DFT results

With mBJ, we obtain for WHfAg2O6 (Fm-3m) a calculated bandgap of 2.48 eV. With v2-sregTM, we obtain for GaZr4B (P4/mcc) (on the lattice of Ta4GaB) a calculated bandgap of 0.00 eV. Experimentally, unstrained Bi2Se2Te (alloy, R-3m) has a band gap of 0.25 eV (ARPES at 10-80 K). With GW (G₀W₀@PBE), we obtain for Bi2Se2Te (R3m) (+1% biaxial strain in the (0001) plane) a calculated bandgap of 0.61 eV. With PBEsol, we obtain for AuIr5 (Cmmm) (+2% biaxial strain in the (100) plane) a calculated bandgap of 0.00 eV.